DFT results

monoclinic B2NP (Cm), biaxial ε∥ = -1.5%, (001) plane by DFT (PBEsol) => longest B–neighbour distance in the first coordination sphere 1.935 Å, strain along the (001) plane normal 0.608 %
Sr2ZrPbO6 (P4mm) by SevenNet-0 (machine-learned potential) (remark: without LO-TO splitting) => highest Γ-point phonon frequency 702 cm⁻¹
tetragonal RuCuAl4 (I422), +0.5% uniaxial deformation along [110] by SevenNet-l3i5 (machine-learned potential) => cell volume per atom 15.6 Å3/atom
trigonal ordered Ge0.2Si0.8C (P3m1), biaxial ε∥ = +0.5%, (0001) plane by HSE06@PBE => calculated minimum direct band gap 3.790 eV
double perovskite Y2MnNiO6 by PBE+U => highest spin moment of any atom 3.170 μ_B [experiment: ordered moment = 3.12 μB (for Mn, 10 K, neutron powder diffraction)]
tetragonal ordered Sn0.2Ge0.8Te (I4/mmm), under 4 GPa pressure by DFT (PBE) => cell volume per atom 26.4 Å3/atom
MgO (Fm-3m), at 1.5 GPa by GW (G₀W₀@PBE) => calculated E_gap 7.45 eV [experiment: MgO (rock-salt, Fm-3m) at ambient pressure: band gap = 7.8 eV (approximate)]
orthorhombic ordered Hf0.25Ti0.75O2 (Cmmm), biaxial ε∥ = +1.5%, (010) plane by GFN1-xTB (tight binding) (remark: doubtful) => CBM effective mass 1.46 mₑ
hexagonal AuAgSn2 (P-6m2) by PET-OMat-S (machine-learned potential) => cell volume per atom 24.0 Å3/atom
tetragonal ordered Zr0.5Ti0.5O2 (P-4m2) by optB88-vdW => calculated minimum direct band gap 2.420 eV [experiment: Zr0.5Ti0.5O2 (alloy, Pbcn): band gap = 3.65 eV (diffuse reflectance at room temperature)]
orthorhombic PdAuSn8 (C222), biaxial ε∥ = +1%, (001) plane by PET-OMAD-S (machine-learned potential) => ΔE vs. the undeformed cell 1.358 meV per atom, avg. in-plane stress (+ = tension) 0.887 GPa
scheelite-type hafnium silicate (I41/a) by DFT (PBE) => E_form -3.11 eV per atom [experiment: HfSiO4 (hafnon (zircon structure), I41/amd): formation enthalpy = -2050.6 kJ/mol (298 K, drop solution calorimetry)]